Computed values

Task: estimate the PET-MAD (a learned potential that was trained on r2SCAN), at its own relaxed structure and not DFT's result for Ge3 Nb5 (space group I4/mcm, No. 140).
Answer: enthalpy of formation -0.54 eV/atom

Q: What does DFT-PBEsol give for wulfenite (lead(II) molybdate) (remark: the highest of several in any direction)?
A: The longitudinal optical phonon frequency at the Γ point is 877 cm^-1.

Q: What does DFT-PBE give for scheelite-type calcium molybdate?
A: The volume is 13.5 A^3/atom.
When CaMoO4 (I41/a) is measured, the volume is 12.99 Å³/atom (298 K, diffraction).

Q: What does HSE06+D3 give for As2 Na2 O1 Ti2 (space group I4/mmm, No. 139)?
A: The calculated lowest direct bandgap is 0.59 eV.